Computed values

| compound | space group | system | method | remark | result | observed |
|---|---|---|---|---|---|---|
| Li2BaAs2 | I4/mmm | - | r2SCAN+rVV10, without spin-orbit coupling, averaged at 300 K | - | mean hole effective mass mh* 0.47 m₀ | - |
| RaAgAu | P-6m2, hexagonal | wavelength: 633, thickness: 10 | r2SCAN, for the best-conducting or the mean polarisation | above a zero of ε1 at 1.29 eV that is too damped to count | energy of the first plasmon for the polarisation of highest conductivity or averaged over polarisations 7.26 eV | - |
| Li10Sc3TeBr17 | P2/m | - | DFT (r2SCAN) | - | static k value 16 | - |
| LiSi8 | Cm, monoclinic | - | DFT (r2SCAN) | - | formation energy 0.1 eV atom⁻¹ | - |
| Ca3ScO3N | P4/mmm | - | DFT (r2SCAN) | - | average volume per atom 13 Å³/atom | - |
| SrYInTe3 | C2/m, monoclinic | - | hybrid DFT (HSE06) | - | formation energy -1.4 eV atom⁻¹ | - |
| SrPd2Cd2 | I4/mmm | - | linear response in PBEsol | - | electron-phonon interaction constant λ 0.19 | - |
| BeICl | I212121, orthorhombic | temperature: 300, bands: hse06, carriers: holes, doping: 19 | perturbation theory (r2SCAN) | - | ion-clamped dielectric constant passed to AMSET 3.3 | - |
| Ba3P4 | Fdd2 | - | r2SCAN+rVV10 | - | average volume per atom 30 Å³/atom | volume 29.74 Å³/atom (diffraction) |
| ZrBr2 | C2/m | - | r2SCAN+rVV10 | - | average volume per atom 26 Å³/atom | - |
| InSeI (indium selenoiodide) | P3m1, trigonal | - | DFT (r2SCAN) | - | electron effective mass m* 0.19 m₀ | - |
| LuAgCd3Se5 | P3m1, trigonal | - | DFT (r2SCAN) | - | electronic contribution to the dielectric constant from r2SCAN 6.76 | - |
| BaPbS2 | R-3m | - | r2SCAN+rVV10 | - | formation energy -1.5 eV atom⁻¹ | - |
| Na2UO4 (sodium monouranate) | Cmmm, orthorhombic | - | hybrid DFT (HSE06) | - | computed min. direct gap 4.01 eV | - |
| TaO(PO4) | Pna21 | - | DFT (r2SCAN) | - | average volume per atom 14 Å³/atom | TaO(PO4) (P21/c): volume 14.08 Å³/atom (diffraction) |
| KZnHF2 | P4/mmm, tetragonal | - | HSE06+D3 | - | computed min. direct gap 5.08 eV; density 3.85 g/cm³; formation energy ΔEcp relative to the most competing phases 79 meV atom⁻¹ | - |
| Si2P6O3F2 | P2, monoclinic | - | r2SCAN+rVV10 | - | average volume per atom 20 Å³/atom | - |
| PdTe (palladium monotelluride) | R-3m, rhombohedral | - | r2SCAN+rVV10 | - | current spin polarisation (positive for majority spin) 0.0 %; root-mean-square Fermi speed ⟨v_F²⟩^(1/2) 6.75 10⁵ m/s; minimum plasma frequency over all directions 4.55 eV; ρλ 12.0 10⁻¹⁶ Ω m²; ρλ along the best axis 11.0 10⁻¹⁶ Ω m²; highest ρλ among the transport axes 14.8 10⁻¹⁶ Ω m² | - |
| Li2AlSi | F-43m, cubic | - | DFT (r2SCAN) | - | density 1.92 g/cm³; formation energy ΔEcp relative to the most competing phases 212 meV atom⁻¹; cohesive energy per atom 2.90 eV atom⁻¹; electronic DOS g(EF) 0.57 per eV per atom | - |
| 2H-CuInO2 | P63/mmc | temperature: 300 | DFT (r2SCAN) | - | four-phonon scattering rate of heat-carrying phonons normalized to their total rate at room temperature (Boltzmann equation, r2SCAN functional) 8 %; cutoff MFP giving half of the total lattice thermal conductivity at room temperature by the BTE with the r2SCAN meta-GGA 169.7 nm | - |
| CsLuZnSe3 | Cmcm, orthorhombic | - | a calculation of effective masses (r2SCAN on HSE06's structure, without spin-orbit coupling) | - | mean hole effective mass mh* 0.70 m₀; electron DOS mass 1.11 m₀; minimum directional electron effective mass 0.24 m₀; effective electron mass mn* in the direction of largest mass 2.76 m₀; energy separation to the next conduction band at the CBM 0.54 eV; hole DOS mass 1.25 m₀ | - |
| CaC6 | P6/mmm, hexagonal | - | PBEsol with the coupling to phonons | - | electronic specific heat coefficient γ 7.73 mJ/(mol K²) | - |
| hafnium indium carbide MAX phase | P63/mmc, hexagonal | - | DFT-PBEsol | - | electron-phonon resistivity at 300 K 12 μΩ-cm | resistivity 20 μΩ cm (polycrystal, 295 K) |
| Na2SnAs2 | I-42d, tetragonal | - | r2SCAN+rVV10 | - | formation energy -0.4 eV atom⁻¹ | - |